Simulation summary

r²SCAN+rVV10 run on monoclinic C15H19NO4S (P21, monoclinic) finished: computed least direct gap = 4.14 eV
hybrid DFT (HSE06) run on tetragonal FGaO2Sn (P4mm, tetragonal) finished: computed least direct gap = 3.96 eV, computed band gap with spin-orbit coupling = 3.27 eV, computed least direct gap with spin-orbit coupling = 3.95 eV
hybrid DFT (HSE06) run on monoclinic Cl6FeNi (C2/m, monoclinic) finished: computed least direct gap = 1.74 eV
hybrid DFT (HSE06) run on CsTlCdBr4 (P21/m) finished: computed least direct gap = 4.40 eV, computed band gap with spin-orbit coupling = 4.05 eV, computed least direct gap with spin-orbit coupling = 4.05 eV
hybrid DFT (HSE06) run on ErTmAg2S4 (P2/m) (remark: 4f levels left out) finished: computed least direct gap = 3.11 eV
r²SCAN+rVV10 run on triclinic C11H14N4O9Zn (P-1, triclinic) finished: computed least direct gap = 2.88 eV
hybrid DFT (HSE06) run on rhombohedral Al2B2BaO7 (R32, rhombohedral) finished: computed least direct gap = 6.42 eV, computed band gap with spin-orbit coupling = 6.39 eV [lab value: optical gap 6.19 eV]
hybrid DFT (HSE06) run on triclinic C8H12Cl6N6O2Sn (P-1, triclinic) finished: computed least direct gap = 4.06 eV, computed band gap with spin-orbit coupling = 3.95 eV, computed least direct gap with spin-orbit coupling = 4.06 eV
hybrid DFT (HSE06) run on monoclinic AgF5V (C2/c, monoclinic) finished: computed least direct gap = 2.36 eV
hybrid DFT (HSE06) run on orthorhombic AuCsPaS3 (Cmcm, orthorhombic) finished: computed least direct gap = 2.33 eV
hybrid DFT (HSE06) run on EuAl2AmO6 (Imm2) finished: computed least direct gap = 1.32 eV
r²SCAN+U run on monoclinic BaMoO6V (C2, monoclinic) finished: computed least direct gap = 1.21 eV
DFT (r2SCAN) run on orthorhombic PuS3Sc (Pnma, orthorhombic) finished: computed least direct gap = 0.48 eV, computed band gap with spin-orbit coupling = 0.36 eV
hybrid DFT (HSE06) run on hexagonal AmCeCl6 (P-6, hexagonal) finished: computed least direct gap = 2.33 eV
hybrid DFT (HSE06) run on tetragonal As2CeHoO2Zn2 (P4mm, tetragonal) (remark: 4f levels left out) finished: computed least direct gap = 1.58 eV
hybrid DFT (HSE06) run on PrTbYb2S6 (P21/m) (remark: 4f levels left out) finished: computed least direct gap = 1.54 eV
hybrid DFT (HSE06) run on SbSeI (Pnma) finished: computed least direct gap = 2.05 eV, computed band gap with spin-orbit coupling = 1.81 eV, computed least direct gap with spin-orbit coupling = 1.86 eV [lab value: band gap 1.61 eV (SbSI type)]
r²SCAN+rVV10 run on monoclinic K2PaSe6Sm2 (C2/m, monoclinic) (remark: 4f levels left out) finished: computed least direct gap = 0.73 eV, computed band gap with spin-orbit coupling = 0.61 eV
r²SCAN+rVV10 run on triclinic C13H16Cl3NO7 (P-1, triclinic) finished: computed least direct gap = 4.26 eV
hybrid DFT (HSE06) run on monoclinic KO4RbSb2 (C2, monoclinic) finished: computed least direct gap = 3.11 eV, computed band gap with spin-orbit coupling = 3.10 eV, computed least direct gap with spin-orbit coupling = 3.11 eV
hybrid DFT (HSE06) run on monoclinic Co3H8N22 (P21/c, monoclinic) finished: computed least direct gap = 3.62 eV
hybrid DFT (HSE06) run on orthorhombic AmCsTe3Zn (Cmcm, orthorhombic) finished: computed least direct gap = 0.78 eV
hybrid DFT (HSE06) run on monoclinic Co2Na7O6 (Cc, monoclinic) finished: computed least direct gap = 2.49 eV
hybrid DFT (HSE06) run on monoclinic CH4N6 (P21/c, monoclinic) finished: computed least direct gap = 5.46 eV, computed band gap with spin-orbit coupling = 5.39 eV